Calculated properties

Formula & Space group & Method & Remark & Formation energy from the elements [eV/atom] & measured \\
\hline
perovskite YTiO$_3$ & Pnma, No. 62 & PBE0 & - & -3.45 & - \\
LaFe4Sb12 & Im-3 & r2SCAN+rVV10, corrected for spin-orbit coupling & - & -0.16 & - \\
spinel cobalt chromite & Fd$\bar{3}$m, No. 227 & DFT-HSE06 & - & -2.20 & formation enthalpy -1437.5 kJ/mol (298.15 K) \\
BiCuOSe & P4/nmm & DFT-r2SCAN & - & -0.72 & - \\
alpha-ThSi2-type lanthanum disilicide & - & r2SCAN+D4 & - & -0.72 & formation enthalpy -44.4 kcal/mol (298 K) \\
GdPt2 & Fd-3m & DFT-r2SCAN & - & -1.14 & formation enthalpy -1.036 eV/atom (powder, direct synthesis calorimetry) \\
YPtSb (yttrium platinum antimonide) & F$\bar{4}$3m, No. 216 & optB86b-vdW & - & -1.21 & - \\
monazite cerium(III) phosphate & - & DFT-r2SCAN & - & -3.25 & formation enthalpy -464.6 kcal/mol (monazite) \\
TlInP$_2$Se$_6$ & P$\bar{1}$, No. 2 & DFT-HSE06 & it relaxed far from the starting structure & -0.36 & - \\
eulytine (bismuth orthosilicate) & - & revTPSS & - & -2.05 & - \\
helvite (Be$_3$Mn$_4$Si$_3$O$_{12}$S) & - & PBE+D3 & D3 may have made this false & -2.28 & - \\
sinoite (disilicon dinitride oxide) & - & rVV10 & - & -1.65 & formation enthalpy -888 kJ/mol (powder, 298.15 K, Knudsen-cell mass spectrometry) \\
ReB4 & P63/mmc & revPBE+D3 & - & -0.26 & - \\
Heusler Co$_2$TiSn & - & r2SCANh & - & -0.40 & formation enthalpy -154 kJ/mol, or -0.398 eV/atom (powder, 298 K, high-temperature direct synthesis calorimetry) \\
langasite-type catangasite & - & DFT (LDA) & - & -2.99 & - \\
kesterite-type CZGS & - & rev-vdW-DF2 & - & -0.50 & - \\
cotunnite-type calcium hydride & Pnma, No. 62 & SCAN & - & -0.68 & formation enthalpy -188.7 kJ/mol (orthorhombic, 298 K) \\
α-cadmium arsenide & I4$_1$/acd, No. 142 & DFT-PBE & - & -0.10 & formation enthalpy -41.84 kJ/mol, or -0.08673 eV/atom (tetragonal, 298 K) \\
Be2C & Fm-3m & revPBE & - & -0.21 & formation enthalpy -28 kcal/mol (cubic) \\
CsYTe3O8 & R-3 & r2SCAN+rVV10, corrected for spin-orbit coupling & - & -1.86 & - \\
NiPS$_3$ (nickel thiophosphate) & C2/m, No. 12 & HSE06+D3 & D3 may have made this false & -0.57 & - \\
Mn$_3$B$_4$ & Immm, No. 71 & DFT-PBE & - & -0.40 & formation enthalpy -236.4 kJ/mol (orthorhombic, 298 K) \\
HoPO4 & I41/amd & optB86b-vdW & - & -3.20 & formation enthalpy -1972 kJ/mol (powder, 298.15 K, oxide-melt solution calorimetry) \\
YNiSb & F-43m & r2SCAN+rVV10, corrected for spin-orbit coupling & - & -0.99 & - \\
δ-vanadium mononitride & - & DFT-PBE & - & -0.96 & formation enthalpy -217.2 kJ/mol (298 K) \\
BaB6 & Pm-3m & DFT-PBE & - & -0.43 & formation enthalpy -79.6 kcal/mol (298 K) \\
B2 YAu & - & optB86b-vdW & - & -0.91 & - \\
hemimorphite (Zn$_4$Si$_2$O$_7$(OH)$_2$·H$_2$O) & - & vdW-DF2 & - & -1.84 & formation enthalpy -3865 kJ/mol for Zn4Si2H4O10 (298.15 K, melt solution calorimetry) \\
cubic perovskite thallium manganese chloride & Pm$\bar{3}$m, No. 221 & B3LYP & - & -1.47 & - \\
WOF$_4$ (tungsten oxide tetrafluoride) & P$\bar{1}$, No. 2 & DFT-HSE06 & it relaxed far from the starting structure & -2.63 & WOF4 (C2/m): formation enthalpy -1414.5 kJ/mol (298 K) \\
α-P4S3 & Pnma & r2SCANh & - & -0.17 & formation enthalpy -37 kcal/mol (298 K) \\
α-K$_2$Hg$_3$Sn$_2$S$_8$ & - & HSE06+D3 & - & -0.65 & - \\